Crystal; Symmetry; System; Method; Remark; Average volume per atom [Å^3/atom]; experiment
Bi2AuHgAs2; Pm, #6; -; optPBE-vdW; -; 27.5; -
AgZnSb; P4/nmm, #129; -; GGA-PBEsol; -; 19.8; -
L21 SnRu2Ti; -; -; r²SCAN; -; 15.3; -
cubic BAs; F-43m; -2% uniaxial strain along [001]; GFN1-xTB (tight binding); -; 12.9; unstrained BAs (F-43m): volume 13.63 Å³/atom (diffraction)
AuNb7; P4/mmm, #123; pressure: 8 GPa; optPBE-vdW; -; 17.4; -
InGe; P4/mmm, #123; -; HISS; -; 22.2; -
ZnMgSSe; R3m, #160; (10-10) plane strained biaxially by +3%; GGA-PBEsol; -; 23.2; -
SbCrO3; R3c, #161; -; r²SCAN; -; 12.4; -
cubic SrF2; Fm-3m, #225; -; GGA-PBEsol; -; 15.9; volume 16.26 Å³/atom (diffraction)
Y2MgO4; Cmce, #64; -; r²SCAN; -; 12.2; -
Hg3SeTe2; P-4m2, #115; -; r²SCAN; -; 33.5; -
TiZrHfMg3N6; C2, #5; -; MACE-MPA-0 (machine-learned potential); -; 11.0; -
SnZn2SiO6; R3, #146; (11-20) plane strained biaxially by +3.6%; rigid-ion Morse (force field); -; 10.3; -
CuAu-I-type MnPt; -; (110) plane strained biaxially by +2.25%; GGA-PBEsol; -; 14.2; unstrained MnPt (P4/mmm): volume 14.66 Å³/atom (diffraction)
tetragonal PbTiO3; P4mm; -; GGA-PBEsol; doubtful: it relaxed to a cell whose proportions differ from the given one's by over 8%; 12.7; volume 12.68 Å³/atom (298 K, diffraction)
Cu2ZrSc3; P4/mmm, #123; (001) plane strained biaxially by +2.4%; PET-OMat-S (machine-learned potential); -; 19.7; -